DFT results

PBEsol run on ordered RbCaAs0.5Sb0.5 (space group No. 99), ε_biax = +1.5% in the (001) plane, all other strains zero finished: lowest zone-center optical phonon frequency (negative if imaginary) = 37.75 cm-1
PBEsol run on Zn2SSe (space group R3m) finished: lowest zone-center optical phonon frequency (negative if imaginary) = 60.91 cm-1, ε∞ (isotropic average) = 6.725, n_avg (long-wavelength limit, mean over directions) = 2.593
PBEsol run on B2 TiZn (space group Pm-3m), -1.6% biaxial strain in the (001) plane finished: lowest zone-center optical phonon frequency (negative if imaginary) = 236.8 cm-1
PBE run on PAsO4 (space group No. 63) finished: lowest zone-center optical phonon frequency (negative if imaginary) = -230.5 cm-1
PBEsol run on AgCuSc2S4 (space group I-4) finished: lowest zone-center optical phonon frequency (negative if imaginary) = 34.87 cm-1
PBEsol run on 4H-SiC (space group P63mc), +0.5% biaxial strain in the (10-10) plane finished: lowest zone-center optical phonon frequency (negative if imaginary) = 188.0 cm-1, ε∞ (isotropic average) = 7.232 [experiment: unstrained SiC (4-layer polytype, P63mc): electronic permittivity 6.78 (along c, fit to measured refractive indices)]
PBEsol run on ZnSnN2 (zinc tin nitride) (space group No. 160), constrained to the ZnGeN2 lattice finished: lowest zone-center optical phonon frequency (negative if imaginary) = 56.89 cm-1
PBEsol run on TiCo2Al (space group P4/mmm), -1.6% uniaxial strain along [001] finished: lowest zone-center optical phonon frequency (negative if imaginary) = 201.6 cm-1
PET-OMat-S (machine-learned potential) run on kesterite Ag2ZnSiSe4 finished: lowest zone-center optical phonon frequency (negative if imaginary) = 26.24 cm-1
rev-vdW-DF2 run on BiSbSe3 (space group R3m) finished: lowest zone-center optical phonon frequency (negative if imaginary) = 46.72 cm-1
PBEsol run on α-titanium (space group No. 194) finished: lowest zone-center optical phonon frequency (negative if imaginary) = 129.1 cm-1
r2SCAN run on NaBeSb (space group P63/mmc), -2.4% biaxial strain in the (0001) plane finished: lowest zone-center optical phonon frequency (negative if imaginary) = 50.54 cm-1
PET-OMat-S (machine-learned potential) run on Tl4As3 (space group No. 166) finished: lowest zone-center optical phonon frequency (negative if imaginary) = -46.10 cm-1
MACE-MPA-0 (machine-learned potential) run on TiTa2NbSi8 (space group Pmm2) finished: lowest zone-center optical phonon frequency (negative if imaginary) = 57.96 cm-1
PET-MAD-S 1.6 (machine-learned potential) run on rock-salt ScN (space group Fm-3m), +2% biaxial strain in the (111) plane finished: lowest zone-center optical phonon frequency (negative if imaginary) = 329.6 cm-1
r2SCAN run on In2GaSb2As (space group No. 44) finished: lowest zone-center optical phonon frequency (negative if imaginary) = 42.48 cm-1
PBE run on marcasite ruthenium diphosphide finished: lowest zone-center optical phonon frequency (negative if imaginary) = 188.5 cm-1
PBEsol run on ordered Sn0.25Si0.75 (space group No. 156) finished: lowest zone-center optical phonon frequency (negative if imaginary) = 64.44 cm-1
PET-MAD-S 1.6 (machine-learned potential) run on Cs2LiLaCl6 (CLLC) (space group No. 123) finished: lowest zone-center optical phonon frequency (negative if imaginary) = -167.3 cm-1
r2SCAN run on A15 trivanadium silicide (space group No. 223), (111) biaxial strain, ε = -0.5% finished: lowest zone-center optical phonon frequency (negative if imaginary) = 95.73 cm-1
PBEsol run on ordered PbZr0.5Ti0.5Se3 (space group No. 8) finished: lowest zone-center optical phonon frequency (negative if imaginary) = -39.11 cm-1
PBE run on cubic barium zirconate finished: lowest zone-center optical phonon frequency (negative if imaginary) = 95.49 cm-1
PET-OMat-S (machine-learned potential) run on CaBiI (space group No. 69) finished: lowest zone-center optical phonon frequency (negative if imaginary) = 25.92 cm-1
MACE-MPA-0 (machine-learned potential) run on ordered GeHf0.5Ti0.5O3 (space group No. 225) finished: lowest zone-center optical phonon frequency (negative if imaginary) = -247.3 cm-1